V₄MgO₉ (P4/n, no. 85) | HSE06 | electronic permittivity: 3.84 | refractive index: 1.96 | birefringence: 0.032 | reflectance below the gap: 0.105 | electronic polarisability: 18.7 Å³ per formula unit
PtSeS (P3m1) | HSE06 | electronic permittivity: 15.9 | refractive index: 3.99 | birefringence: 1.099 | reflectance below the gap: 0.359 | electronic polarisability: 11.8 Å³ per formula unit
FeSrP₂O₇ (P2₁/c, no. 14) | r2SCAN+U and HSE06 | electronic permittivity: 2.72 | ionic permittivity: 4.76 | refractive index: 1.65 | birefringence: 0.009 | reflectance below the gap: 0.060 | electronic polarisability: 12.3 Å³ per formula unit
alpha-Sr2CrO4 (I4/mmm) | HSE06 | electronic permittivity: 4.73 | refractive index: 2.17 | birefringence: 0.032 | reflectance below the gap: 0.137 | electronic polarisability: 12.1 Å³ per formula unit
Ti₂ZrMg₃N₆ (C2/m, no. 12) | HSE06 | electronic permittivity: 8.07 | refractive index: 2.84 | birefringence: 0.520 | reflectance below the gap: 0.230 | electronic polarisability: 20.8 Å³ per formula unit
Ba₂GeS₄ (P2₁/m, no. 11) | r2SCAN and r2SCAN+rVV10 | electronic permittivity: 4.70 | ionic permittivity: 7.96 | refractive index: 2.17 | birefringence: 0.046 | reflectance below the gap: 0.136 | electronic polarisability: 25.2 Å³ per formula unit
SiSe (Cmc2₁, no. 36) | r2SCAN and r2SCAN+rVV10 | electronic permittivity: 7.65 | ionic permittivity: 2.81 | refractive index: 2.77 | birefringence: 0.534 | reflectance below the gap: 0.220 | electronic polarisability: 8.03 Å³ per formula unit
IrZnAgF₆ (P-31c, no. 163) | r2SCAN | electronic permittivity: 2.76 | ionic permittivity: 3.00 | refractive index: 1.66 | birefringence: 0.076 | reflectance below the gap: 0.062 | electronic polarisability: 11.4 Å³ per formula unit
K2MgCl4 (I4/mmm) | r2SCAN and r2SCAN+rVV10 | electronic permittivity: 2.47 | ionic permittivity: 5.65 | refractive index: 1.57 | birefringence: 0.008 | reflectance below the gap: 0.050 | electronic polarisability: 14.6 Å³ per formula unit
Mo₃ScZnO₈ (Cc, no. 9) | HSE06 | electronic permittivity: 5.57 | refractive index: 2.36 | birefringence: 0.540 | reflectance below the gap: 0.164 | electronic polarisability: 22.7 Å³ per formula unit
Ga₂FeSe₄ (P-42m, no. 111) | r2SCAN and PBEsol+U | electronic permittivity: 8.06 | ionic permittivity: 2.61 | refractive index: 2.84 | birefringence: 0.000 | reflectance below the gap: 0.230 | electronic polarisability: 28.4 Å³ per formula unit
In₂S₅ (Cc, no. 9) | r2SCAN and r2SCAN+rVV10 | electronic permittivity: 6.56 | ionic permittivity: 15.0 | refractive index: 2.56 | birefringence: 0.202 | reflectance below the gap: 0.192 | electronic polarisability: 25.6 Å³ per formula unit
K3MnCrO8 (R3m) | r2SCAN | electronic permittivity: 3.05 | ionic permittivity: 4.49 | refractive index: 1.75 | birefringence: 0.143 | reflectance below the gap: 0.074 | electronic polarisability: 19.6 Å³ per formula unit
Ti₂MnAg₂S₆ (P-31m, no. 162) | r2SCAN+U and PBEsol+U | electronic permittivity: 17.4 | ionic permittivity: 33.5 | refractive index: 4.17 | birefringence: 0.540 | reflectance below the gap: 0.376 | electronic polarisability: 43.4 Å³ per formula unit
Ga2S3 (I41md) | r2SCAN and r2SCAN+rVV10 | electronic permittivity: 4.69 | ionic permittivity: 2.57 | refractive index: 2.17 | birefringence: 0.045 | reflectance below the gap: 0.136 | electronic polarisability: 15.7 Å³ per formula unit; vs experiment: Ga2S3 (β, monoclinic, Cc): size of the birefringence = 0.0239 (single crystal); Ga2S3 (γ, F-43m): electronic permittivity = 5.8 (298 K, infrared reflectivity)
Zn₄MgS₅ (P3m1, no. 156) | HSE06 | electronic permittivity: 4.81 | refractive index: 2.19 | birefringence: 0.004 | reflectance below the gap: 0.140 | electronic polarisability: 27.0 Å³ per formula unit
γ-MoCuO₄ | HSE06 | electronic permittivity: 4.41 | refractive index: 2.10 | birefringence: 0.315 | reflectance below the gap: 0.126 | electronic polarisability: 9.71 Å³ per formula unit
Hg₃O₂Cl₂ (P2₁/c, no. 14) | HSE06 | electronic permittivity: 4.88 | refractive index: 2.21 | birefringence: 0.080 | reflectance below the gap: 0.142 | electronic polarisability: 18.7 Å³ per formula unit
PbC2O4 (P-1) | HSE06 | electronic permittivity: 3.39 | refractive index: 1.84 | birefringence: 0.204 | reflectance below the gap: 0.088 | electronic polarisability: 9.49 Å³ per formula unit
Rb₃SiF₇ (P4/mbm, no. 127) | HSE06 | electronic permittivity: 1.97 | refractive index: 1.40 | birefringence: 0.007 | reflectance below the gap: 0.028 | electronic polarisability: 10.6 Å³ per formula unit
Sn₂SrBa₂O₇ (I4/mmm, no. 139) | r2SCAN | electronic permittivity: 3.96 | ionic permittivity: 20.1 | refractive index: 1.99 | birefringence: 0.010 | reflectance below the gap: 0.110 | electronic polarisability: 21.5 Å³ per formula unit
α-SnMnLi₂S₄ | HSE06 | electronic permittivity: 4.40 | refractive index: 2.10 | birefringence: 0.052 | reflectance below the gap: 0.126 | electronic polarisability: 22.4 Å³ per formula unit
CaSi₂B₂O₈ (Pnma, no. 62) | HSE06 | electronic permittivity: 2.64 | refractive index: 1.62 | birefringence: 0.005 | reflectance below the gap: 0.057 | electronic polarisability: 11.5 Å³ per formula unit; vs experiment: refractive index = 1.633 (danburite, at 589 nm), size of the birefringence = 0.006 (danburite, single crystal, at 589 nm)
BaNaP₃O₆N₃H₃ (C2/m, no. 12) | HSE06 | electronic permittivity: 2.65 | refractive index: 1.63 | birefringence: 0.034 | reflectance below the gap: 0.057 | electronic polarisability: 16.9 Å³ per formula unit
Na6(PO4)2·H2O (C2/c) | HSE06 | electronic permittivity: 2.26 | refractive index: 1.50 | birefringence: 0.026 | reflectance below the gap: 0.040 | electronic polarisability: 14.9 Å³ per formula unit; vs experiment: Na6(PO4)2(H2O)1 (phase not stated): refractive index = 1.499 (at 589 nm, in the basal plane)
BaSrZn2F8 (I-4) | r2SCAN | electronic permittivity: 2.23 | ionic permittivity: 9.10 | refractive index: 1.49 | birefringence: 0.002 | reflectance below the gap: 0.039 | electronic polarisability: 12.9 Å³ per formula unit
KSbF₄ (Pmmn, no. 59) | r2SCAN | electronic permittivity: 2.37 | ionic permittivity: 6.62 | refractive index: 1.54 | birefringence: 0.014 | reflectance below the gap: 0.045 | electronic polarisability: 7.92 Å³ per formula unit
Rb₂PbSe₂O₈ (R-3m, no. 166) | r2SCAN (remark: has imaginary modes) | electronic permittivity: 3.07 | refractive index: 1.75 | birefringence: 0.092 | reflectance below the gap: 0.075 | electronic polarisability: 20.7 Å³ per formula unit | highest polar longitudinal frequency: 928 cm-1
AgBO2 (Cc) | HSE06 | electronic permittivity: 3.06 | refractive index: 1.75 | birefringence: 0.133 | reflectance below the gap: 0.074 | electronic polarisability: 5.55 Å³ per formula unit
H₃O₅LiS (Pna2₁, no. 33) | HSE06 | electronic permittivity: 2.19 | refractive index: 1.48 | birefringence: 0.044 | reflectance below the gap: 0.037 | electronic polarisability: 6.70 Å³ per formula unit
Ca4PNSe (Cmcm) | r2SCAN (remark: has imaginary modes) | electronic permittivity: 6.37 | refractive index: 2.52 | birefringence: 0.084 | reflectance below the gap: 0.187 | electronic polarisability: 24.4 Å³ per formula unit | highest polar longitudinal frequency: 526 cm-1
ZrCuSiAs-type LaMnAsO (P4/nmm) | HSE06 | electronic permittivity: 7.80 | refractive index: 2.79 | birefringence: 0.374 | reflectance below the gap: 0.223 | electronic polarisability: 12.7 Å³ per formula unit; vs experiment: electronic permittivity = 8 (tetragonal, ceramic, 294 K, spectroscopic ellipsometry)